With PET-MAD-S 1.6 (machine-learned potential), we obtain for tetragonal Zr$_2$Ti$_3$MoC$_6$ [No. 123] a formation energy from the elements of -0.81 eV per atom.
With r2SCAN+SOC, we obtain for monoclinic In$_2$BiSbTe$_4$ [No. 10] an atomic volume of 32.4 Å³ per atom.
With GGA-PBEsol, we obtain for hexagonal Ni$_2$Si$_3$ [No. 194] a formation energy from the elements of -0.49 eV per atom.
With GGA-PBEsol, we obtain for tetragonal rubidium tetrachloromanganate(II) [No. 139] an atomic volume of 28.1 Å³ per atom. Experiment gives it a volume of 29.40 Å³/atom (diffraction).
Calculations on orthorhombic CaPd$_2$AsP$_3$ [No. 44] (ε$_{biax}$ = -1.2% in the (001) plane) with r²SCAN yield a largest Pd–ligand distance in the first coordination shell of 2.698 Å and a relative change in the (001) interplanar spacing of 0.708 %.
With PET-OMAD-S (machine-learned potential), we obtain for tetragonal Hf$_2$TiSiO$_8$ [No. 119] a ΔE$_{mix}$ vs. I41/amd HfSiO$_4$ and I41/amd HfTiO$_4$ of 7.830 meV atom⁻¹.
Calculations on hexagonal SrPdAg$_4$ [No. 187] with SCAN+rVV10 yield an electronic density of states near the Fermi level (within about 0.2 eV) of 0.269 states/eV per atom.
With GGA-PBEsol, we obtain for trigonal NaLi$_2$YAs$_2$ [No. 164] a shear modulus (VRH average) of 42.89 GPa, a Young's modulus (Voigt–Reuss–Hill average) of 98.02 GPa, a c$_{11}$ of 123.2 GPa, a c$_{12}$ of 23.15 GPa and a c$_{13}$ of 21.79 GPa.
Calculations on monoclinic Ag$_2$CdSiSTe$_3$ [No. 8] with PET-OMAD-S (machine-learned potential) yield a lowest q = 0 optical phonon frequency ν$_{opt}$ (minus sign if imaginary) of 27.81 1/cm.
Calculations on pyrophyllite dehydroxylate (Al$_2$Si$_4$O$_{11}$) with r2SCAN+D3(BJ) yield a lattice parameter along the a axis of 5.180 Å, a lattice parameter b of 5.186 Å, a lattice parameter c of 9.388 Å, a crystallographic density D$_x$ of 2.614 g/cm3, a mean nearest-neighbor separation of 1.628 Å and a smallest first-neighbour distance of silicon of 1.608 Å. When it is measured, a = 5.191 Å (powder X-ray diffraction, on the paper's own axes).
Calculations on tetragonal SrAgO$_2$ [No. 123] (+0.8% uniaxial deformation along [001]) with SevenNet-l3i5 (machine-learned potential) yield a lowest q = 0 optical phonon frequency ν$_{opt}$ (minus sign if imaginary) of 85.34 1/cm.
Calculations on monoclinic Ti$_2$Mo$_2$C$_3$ [No. 12] (in the Ti$_2$Cr$_2$C$_3$ lattice) with r²SCAN yield a mean nearest-neighbor separation of 1.952 Å and an average nearest-neighbor distance at the 4-coordinate Mo site of 2.037 Å.
With SevenNet-l3i5 (machine-learned potential), we obtain for RbPtF6 [R-3m] a lowest q = 0 optical phonon frequency ν$_{opt}$ (minus sign if imaginary) of -34.05 1/cm.
Calculations on rhombohedral In$_4$Al$_4$PAs$_7$ [No. 160] with GGA-PBEsol (remark: without LO-TO splitting) yield a maximum zone-center phonon frequency (no LO-TO splitting) of 428 1/cm.
Calculations on orthorhombic Rb$_2$TeS$_2$ [No. 36] (ε$_{biax}$ = +2% in the (001) plane) with PET-OMAD-S+D3(BJ) (machine-learned potential) yield a total energy per atom referenced to zero strain of 3.578 meV atom⁻¹ and a direction-averaged in-plane stress σ$_{ip}$ (positive for tension) of 0.965 GPa.
With PET-MAD-S 1.6 (machine-learned potential), we obtain for tetragonal barium peroxide [No. 139] (-3% uniaxial deformation along [100]) an atomic volume of 16.3 Å³ per atom. In experiments on unstrained BaO2 (I4/mmm), the volume is 16.33 Å³/atom (diffraction).
With r²SCAN, we obtain for wurtzite BeO [P63mc] (at 2 GPa) a change in cell volume of -0.887 %.
With MS1, we obtain for tetragonal LaMnFeGe$_2$ [No. 119] (remark: doubtful: it includes the strain energy of another functional's geometry) a formation energy from the elements of -0.52 eV per atom.
Calculations on trigonal KSrRhF$_6$ [No. 149] with r2SCAN-L yield a formation energy from the elements of -2.75 eV per atom.
With rVV10, we obtain for rhombohedral Bi$_2$S$_2$Se [No. 166] a directional harmonic mean hole mass ⟨1/m$_h$*⟩⁻¹ of 0.380 m0, a shear modulus (VRH average) of 21.89 GPa, a Young's modulus (Voigt–Reuss–Hill average) of 55.16 GPa, a c$_{11}$ of 86.53 GPa and a c$_{12}$ of 27.48 GPa.
Calculations on 2H-aluminum nitride (ε$_{biax}$ = -1.6% in the (11$\bar{2}$0) plane) with rMS-RPBEl yield a computed bandgap of 4.49 eV. Experimentally, unstrained AlN (P63mc) has a band gap of 6.23 eV (300 K).
Calculations on Ga3N2As [P3m1] with r²SCAN yield a lattice parameter along the a axis of 3.441 Å, a lattice parameter c of 17.16 Å, a crystallographic density D$_x$ of 5.891 g/cm3, a mean nearest-neighbor separation of 2.048 Å, a smallest first-neighbour distance of arsenic of 2.297 Å and a largest As–ligand distance in the first coordination shell of 2.466 Å.
Calculations on tetragonal ZnInGaTe$_4$ [No. 82] with B3LYP yield a computed bandgap of 2.08 eV.
Calculations on tetragonal Zr$_4$Hf$_3$TiGe$_4$ [No. 121] with r²SCAN yield an electronic density of states near the Fermi level (within about 0.4 eV) of 0.681 states/eV per atom.